LC-ωPBE gives Al$_2$PSb (R3m) (+2.4% biaxial strain in (0001), no Poisson relaxation) a calculated band-gap energy of 5.40 eV.
WC predicts that Li$_2$InYSe$_4$ (P2/m) has a V/N of 21.8 Å³/atom.
r²SCAN predicts that Cs$_2$NaRhCl$_6$ (Fm$\bar{3}$m) has a V/N of 27.4 Å³/atom.
GGA-PBEsol gives Ba$_3$SeTe$_2$ (Immm) a formation energy of -1.87 eV per atom.
r²SCAN predicts that Al4TiO8 (C2/m) has a hole conductivity effective mass (directional harmonic mean) of 3.882 m_e.
PET-OMat-S (machine-learned potential) predicts that Zn$_3$SiGe$_2$P$_6$ (C2) has a V/N of 20.1 Å³/atom.
r2SCAN+D3(BJ) predicts that CsKLi$_2$O$_2$ (Cm) has an electron effective mass of 0.49 m_e.
HSE predicts that MgHgZn$_3$S$_5$ (R3m) has a lowest optical-branch frequency at the BZ center (negative for an imaginary mode) of 30.28 cm-1.
HSE gives SiGe$_9$ (I$\bar{4}$m2) (+1.6% axial strain along [110] at fixed cross-section) a calculated lowest direct band-gap energy E$_{dir}$ of 0.822 eV, an E$_{strain}$ of 2.379 meV/atom and a uniaxial stress (tension positive) of 2.079 GPa.
GGA-PBEsol gives Mg$_3$Hg$_3$Se$_4$Te$_2$ (P3m1) a G$_{Hill}$ of 13.38 GPa, a VRH-averaged elastic modulus E of 36.47 GPa, an elastic stiffness c11 of 69.07 GPa, an elastic stiffness c12 of 37.05 GPa, an elastic stiffness c13 of 30.31 GPa and an elastic stiffness c33 of 66.19 GPa.
GGA-PBEsol predicts that scheelite LuNbO4 (I41/a) (remark: doubtful) has an electron effective mass of 2.11 m_e.
SCAN gives PbLaO2Br (I4mm) a V/N of 21.9 Å³/atom.
rVV10 predicts that Ge5SnS5Te (P3m1) (-3.6% biaxial strain in the (0001) plane, other dimensions held) has a lowest optical-branch frequency at the BZ center (negative for an imaginary mode) of 22.32 cm-1.
r²SCAN predicts that In$_2$GaAs$_2$Sb (P$\bar{3}$m1) has a formation energy of -0.06 eV per atom.
DD-r2SCANH gives SrO$_2$ (Cmcm) (in the CaO$_2$ lattice) a calculated band-gap energy of 6.50 eV.
r²SCAN predicts that HfTiLi2 (P4mm) has a basal-plane ρλ of 18.67 10⁻¹⁶ Ω m² and a c-axis resistivity–mean free path product of 15.43 10⁻¹⁶ Ω m².
HSE06+D3(BJ) gives CO2 (R-3c) (at 1 GPa) (remark: without LO-TO splitting) an ω$_{max}$(Γ) of 2452 cm-1. Experiment gives CO2 (alpha-CO2 (cubic), Pa-3) a highest zone-centre phonon of 2344 cm⁻¹ (film, 65 K, infrared transmission spectroscopy).
PET-OMAD-S (machine-learned potential) gives BeAg2SnTe4 (I-42m) (+0.75% shear strain between [100] and [001]) (remark: without LO-TO splitting) an ω$_{max}$(Γ) of 457 cm-1.
GGA-PBEsol gives InAlPAs (R3m) ((0001) in-plane biaxial strain of -0.5%) a lowest optical-branch frequency at the BZ center (negative for an imaginary mode) of 59.25 cm-1, an average κ$_L$ at room temperature of 31.33 W/(m·K), a κ$_{lat}$ ⊥ c at room temperature of 33.28 W/(m·K), a lattice thermal conductivity in the c direction at room temperature of 27.41 W/(m·K) and an isotropic average of the lattice thermal conductivity tensor at room temperature in the absence of isotopic disorder of 31.41 W/(m·K).
HSE gives MgCdZnO$_3$ (P3m1) (under uniaxial strain of +0.75% in the [1$\bar{1}$00] direction) a calculated band-gap energy of 1.99 eV.
HSE predicts that Hf$_3$SnO$_8$ (P$\bar{4}$3m) (in the Hf$_3$GeO$_8$ lattice) has a calculated band-gap energy of 6.03 eV.
r²SCAN gives Ca$_2$LaAl$_9$ (R$\bar{3}$m) a DOS within ~0.4 eV of E$_F$ of 0.430 states/eV per atom.
optB88-vdW predicts that Y$_3$Ru$_2$Ni (P4/mmm) ((110) in-plane biaxial strain of -1%) (remark: doubtful) has a DOS within ~0.2 eV of E$_F$ of 0.427 states/eV per atom.
SCAN+rVV10 gives Mo$_5$Ru$_3$ (Cmmm) (in the Ta$_5$Ru$_3$ lattice) a DOS within ~0.2 eV of E$_F$ of 0.936 states/eV per atom.
HSE predicts that Sr$_2$Mn$_2$OTe$_2$F$_2$ (I4/mmm) (in the Sr$_2$Mn$_2$OSe$_2$F$_2$ lattice) has a lowest optical-branch frequency at the BZ center (negative for an imaginary mode) of 78.65 cm-1.
PET-MAD-S 1.6 (machine-learned potential) predicts that ZrPdGe (P63mc) has a lowest optical-branch frequency at the BZ center (negative for an imaginary mode) of 111.4 cm-1.
GGA-PBEsol predicts that AlSnO$_3$ (P$\bar{3}$1m) has a formation energy of -2.23 eV per atom.
SG4 predicts that HfW$_2$C$_2$ (C2/m) has a calculated band-gap energy of 0.00 eV.
r²SCAN predicts that Cs$_2$ZrCl$_6$ (P$\bar{3}$m1) has a calculated lowest direct band-gap energy E$_{dir}$ of 4.099 eV. In the lab, Cs2ZrCl6 (Fm-3m) shows an optical gap of 4.77 eV (nanostructure, UV-visible absorption onset).
PET-OMat-S (machine-learned potential) gives Ti$_3$FeRh$_2$ (P4/mmm) an elastic stiffness c44 of 56.82 GPa, a Poisson's ratio (Voigt–Reuss–Hill average) of 0.350, a polycrystalline P-wave velocity of 5.756 km s⁻¹, a polycrystalline transverse sound velocity of 2.766 km s⁻¹ and a Debye temperature (elastic) of 381.5 K.
DFT-LDA predicts that SnSi$_4$C (Imm2) has a formation energy of 0.36 eV per atom.
GGA-PBEsol gives monoclinic Sr6AgN (No. 12) a lowest optical-branch frequency at the BZ center (negative for an imaginary mode) of 48.88 cm-1.